DFT results

Compound	Space group	Case	Method	Remark	Result	measured
Ba3MgO	Pm-3m	-	BLYP	-	electronic DOS in a window of about ±0.4 eV centered on the Fermi energy 0.893 states/eV per atom	-
MgAu$_{3}$Cu	C2/c	-	DFT (r2SCAN)	-	electronic DOS in a window of about ±0.4 eV centered on the Fermi energy 0.281 states/eV per atom	-
InCr4NiSe8	F-43m	neutral Cr vacancy, 28-atom cell	DFT (r2SCAN)	-	electronic DOS in a window of about ±0.4 eV centered on the Fermi energy 0.274 states/eV per atom; spin polarization near the Fermi level 5.16 %; net spin magnetisation per cell 23.84 Bohr magnetons; largest local magnetic moment (spin contribution) 3.098 Bohr magnetons	-
SrZn$_{2}$Al$_{6}$	P4/mmm	substitutional europium on the strontium site (EuSr), substitution level 1/4	DFT (r2SCAN)	-	electronic DOS in a window of about ±0.4 eV centered on the Fermi energy 0.500 states/eV per atom; spin polarization near the Fermi level 22.57 %; net spin magnetisation per cell 7.174 Bohr magnetons; largest local magnetic moment (spin contribution) 6.476 Bohr magnetons	-
InLaGa	P$\bar{6}$2m	-	DFT (PBEsol)	-	electronic DOS in a window of about ±0.4 eV centered on the Fermi energy 0.594 states/eV per atom	-
Ru$_{2}$B$_{3}$	P6$_{3}$/mmc	substitutional palladium on the ruthenium site (PdRu), substitution level 1/16	r2SCAN+SOC	-	electronic DOS in a window of about ±0.4 eV centered on the Fermi energy 0.216 states/eV per atom	-
HgSnSe	Cmme	neutral tin vacancy (VSn), simulation box of 24 atoms	hybrid DFT (HSE06)	-	electronic DOS in a window of about ±0.4 eV centered on the Fermi energy 0.206 states/eV per atom	-
YCo3	C2/m	-	DFT (r2SCAN)	-	electronic DOS in a window of about ±0.4 eV centered on the Fermi energy 0.913 states/eV per atom; spin polarization near the Fermi level -55.59 %; largest local magnetic moment (spin contribution) 1.873 Bohr magnetons	YCo3 (R-3m): ordered moment = 0.4 μB (single crystal, for Co, polarised neutron diffraction)
V$_{4}$W$_{3}$Mn	P4/mmm	neutral tungsten vacancy (Vac$_{\mathrm{W}}$) (8-fold site), simulation box of 32 atoms	DFT (PBEsol)	-	electronic DOS in a window of about ±0.4 eV centered on the Fermi energy 0.795 states/eV per atom	-
Sr$_{2}$Au$_{4}$Al$_{3}$Ge	P$\bar{4}$m2	substitutional arsenic on the germanium site (AsGe), substitution level 1/4	r2SCAN-L	-	electronic DOS in a window of about ±0.4 eV centered on the Fermi energy 0.428 states/eV per atom	-
9R-barium ruthenate	-	substitutional tin on the ruthenium site (SnRu) (site 2 of 2), substitution level 1/6	DFT (PBEsol)	doubtful: the average over energy may be far from the value at the Fermi level itself, and can even change the other way	electronic DOS in a window of about ±0.4 eV centered on the Fermi energy 0.573 states/eV per atom	-
AgCu$_{2}$	Cm	-	DFT-LDA	-	electronic DOS in a window of about ±0.4 eV centered on the Fermi energy 0.290 states/eV per atom	-
VCo2Pt	P4/mmm	-	DFT (r2SCAN)	doubtful	electronic DOS in a window of about ±0.4 eV centered on the Fermi energy 0.699 states/eV per atom; spin polarization near the Fermi level -77.55 %; largest local magnetic moment (spin contribution) 1.687 Bohr magnetons	-
Mg$_{5}$Rh$_{6}$Te	Cmmm	-	DFT (r2SCAN)	-	electronic DOS in a window of about ±0.4 eV centered on the Fermi energy 0.272 states/eV per atom	-
Zr$_{2}$IrPtCu$_{2}$Al$_{2}$	P$\bar{4}$m2	-	vdW-DF3-opt2	-	electronic DOS in a window of about ±0.4 eV centered on the Fermi energy 0.500 states/eV per atom	-
HfNi$_{6}$Ga$_{6}$	C2/m	substitutional germanium on the gallium site (GeGa) (site 3 of 3), substitution level 1/12	DFT (PBEsol)	-	electronic DOS in a window of about ±0.4 eV centered on the Fermi energy 0.609 states/eV per atom	-